TiMo3Te8 (space group Imm2) was studied in PBE (remark: doubtful: it includes the strain energy of another functional's geometry), where its E_form equals -0.31 eV atom⁻¹. Within SevenNet-l3i5 (machine-learned potential), NaLiY2Te4 (space group Cm) is found to have an E_form of -1.29 eV atom⁻¹. Within r2SCAN, PbB2SnO6 (space group R-3) is found to have an E_form of -2.18 eV atom⁻¹. Within MACE-MPA-0 (machine-learned potential), Al6C3P2 (space group R-3m) is found to have an E_form of -0.20 eV atom⁻¹. Within PET-MAD-S 1.6 (machine-learned potential), Hg4SSe3 (space group P3m1) is found to have an E_form of -0.24 eV atom⁻¹. Within PBE, rubidium hexachlorostannate(IV) (Rb₂SnCl₆) (space group P4/mnc) is found to have an E_form of -1.52 eV atom⁻¹. In experiments on Rb2SnCl6 (Fm-3m), the formation enthalpy is -1529 kJ/mol (powder, 298 K, solution calorimetry). ordered Ge₀.₅Si₀.₅O₂ (space group Cc) was studied in MACE-MPA-0 (machine-learned potential), where its E_form equals -2.36 eV atom⁻¹. In3ScO6 (space group R-3) (R-3 order with 12% unlike pairs) was studied in SCAN (remark: doubtful: it includes the strain energy of another functional's geometry), where its E_form equals -2.36 eV atom⁻¹. lead hafnium titanium oxide (Pb₂HfTiO₆) (space group P4/mmm) was studied in PBE, where its E_form equals -2.40 eV atom⁻¹. bismuth antimonide (Bi₃Sb₅) (space group Cm) (Cm order with 42% unlike pairs) was studied in SevenNet-l3i5 (machine-learned potential), where its E_form equals 0.00 eV atom⁻¹. Within PET-OMat-S (machine-learned potential), Mn2PtPd5 (space group P4/mmm) is found to have an E_form of -0.27 eV atom⁻¹. zirconium manganese germanide (Zr₃Mn₂Ge₆) (space group Pmmn) was studied in PBE, where its E_form equals -0.45 eV atom⁻¹. TiPt₇Si₅Ge₃ (space group Pm) was studied in LAK (remark: doubtful: it includes the strain energy of another functional's geometry), where its E_form equals -0.50 eV atom⁻¹. ordered Hf₀.₅Ti₀.₅O₂ (space group I4̄m2) was studied in r2SCAN, where its E_form equals -3.60 eV atom⁻¹. When HfTiO4 (orthorhombic alpha-PbO2 type, disordered, Pbcn) is measured, the formation enthalpy is -2034 kJ/mol, or -3.513 eV/atom (powder, 298 K, oxide-melt solution calorimetry with tabulated oxide enthalpies). Within MACE-MPA-0 (machine-learned potential), 3R-calcium digermanide is found to have an E_form of -0.49 eV atom⁻¹. Within PET-MAD-S 1.6 (machine-learned potential), MoSSe (space group P63mc) (remark: doubtful: it includes the strain energy of another functional's geometry) is found to have an E_form of -0.85 eV atom⁻¹.